formula & space group & case & theory & remark & result & experimental value \\
\hline
Ga2InP3 & P3m1 & (0001) plane strained biaxially by -2.25%, remaining dimensions unchanged & GLLB-SC & - & hole mass (harmonic mean over directions) 0.271 m_e & - \\
PbSn3O4 & Cm & at 2 GPa & DFT-PBEsol & - & hole mass (harmonic mean over directions) 1.194 m_e & - \\
ordered GaP0.5As0.5 & Pmn2_1 & - & DFT-PBEsol & - & hole mass (harmonic mean over directions) 0.153 m_e; shear modulus (Hill average) 48.10 GPa; Young's modulus (Hill average) 119.4 GPa; Poisson's ratio (Hill average) 0.241; Vickers hardness (empirical estimate) 7.263 GPa & - \\
barium chloride & Pnma & - & DFT-PBEsol & doubtful & hole mass (harmonic mean over directions) 1.099 m_e & - \\
BiSbS3 & C2 & +3% equibiaxial strain in (001) & DFT-PBEsol & - & hole mass (harmonic mean over directions) 0.726 m_e; energy relative to the unstrained cell 4.577 meV/atom; mean in-plane stress, positive in tension 0.938 GPa & - \\
LaBi3O8 & Cm & +3% equibiaxial strain in (100) & DFT-PBEsol & - & hole mass (harmonic mean over directions) 2.555 m_e; energy relative to the unstrained cell 14.89 meV/atom; mean in-plane stress, positive in tension 5.178 GPa & - \\
ordered Mg0.5Zn0.5O & P4/mmm & uniaxial strain ε = -1% along [100] & LDA (VWN) & doubtful & hole mass (harmonic mean over directions) 0.732 m_e & - \\
Sc3In3AlN7 & Cm & +3% equibiaxial strain in (001) & DFT-r2SCAN & doubtful & hole mass (harmonic mean over directions) 0.808 m_e; energy relative to the unstrained cell 26.46 meV/atom & - \\
3R-molybdenum diselenide & - & - & rev-vdW-DF2 & - & hole mass (harmonic mean over directions) 0.980 m_e & MoSe2 (P63/mmc): hole mass = 0.6 m_e (monolayer, 80 K, micro-ARPES) \\
Ga4AlP5 & Cm & +2% biaxial strain in the (001) plane, other dimensions held & DFT-PBE & - & hole mass (harmonic mean over directions) 0.214 m_e; energy relative to the unstrained cell 8.962 meV/atom; mean in-plane stress, positive in tension 3.432 GPa & - \\
Mg3Cd5S7Se & P3m1 & - & optB88-vdW & - & hole mass (harmonic mean over directions) 0.448 m_e & - \\
ScGaAlN3 & I4mm & - & DFT-PBEsol & - & hole mass (harmonic mean over directions) 0.311 m_e & - \\
Cu2GaAlO4 & P-3m1 & - & DFT-PBEsol & doubtful & hole mass (harmonic mean over directions) 4.110 m_e & - \\
NaSbBr4 & - & free-standing 2D crystal, using the AgSbBr4 cell parameters & AM05 & doubtful & hole mass (harmonic mean over directions) 2.194 m_e & - \\
aluminum antimonide & F-43m & uniaxial strain ε = +1% along [111] & PBE+D3(BJ) & - & hole mass (harmonic mean over directions) 0.177 m_e & unstrained AlSb (F-43m): hole mass = 0.4 m_e \\
TiSiC2 & R3m & - & WC & - & hole mass (harmonic mean over directions) 1.370 m_e & - \\